{"formula": "LuGaAl", "sg": "Pnma", "case": "spin-paired calculation", "xc": "r2SCAN", "shear modulus [GPa]": 57, "Young's modulus [GPa]": 141}
{"formula": "Ti3SiC2 MAX phase", "xc": "r2SCAN", "shear modulus [GPa]": 148, "Young's modulus [GPa]": 354, "measured": "shear modulus = 142 GPa (polycrystal), Young's modulus = 320 GPa (312 MAX phase, ceramic, approximate)"}
{"formula": "KCo2In9", "sg": "P6/mmm", "xc": "r2SCAN", "shear modulus [GPa]": 35.3, "Young's modulus [GPa]": 88}
{"formula": "Sr2Al2O5", "sg": "Ima2", "xc": "r2SCAN", "shear modulus [GPa]": 64, "Young's modulus [GPa]": 166}
{"formula": "Gd3Au4Bi4", "sg": "P-43m", "xc": "r2SCAN", "shear modulus [GPa]": 21, "Young's modulus [GPa]": 56}
{"formula": "antifluorite Rb2O", "sg": "Fm-3m", "xc": "r²SCAN+rVV10", "shear modulus [GPa]": 12, "Young's modulus [GPa]": 31}
{"formula": "Y3Pt4Ga4", "sg": "Immm", "xc": "PBE", "shear modulus [GPa]": 27.5, "Young's modulus [GPa]": 77}
{"formula": "PaCl4F", "sg": "P-1", "xc": "r²SCAN+rVV10", "shear modulus [GPa]": 7, "Young's modulus [GPa]": 18}
{"formula": "Lu3TlN", "sg": "Pm-3m", "xc": "r2SCAN", "shear modulus [GPa]": 76, "Young's modulus [GPa]": 184}
{"formula": "TaFeB", "sg": "P-62m", "xc": "r2SCAN", "shear modulus [GPa]": 183, "Young's modulus [GPa]": 446}
{"formula": "Ti4MoAl3", "sg": "I4/mmm", "xc": "r2SCAN", "shear modulus [GPa]": 54, "Young's modulus [GPa]": 144}
{"formula": "Na2CuAuO4", "sg": "P2/c", "xc": "r²SCAN+rVV10", "shear modulus [GPa]": 34, "Young's modulus [GPa]": 90}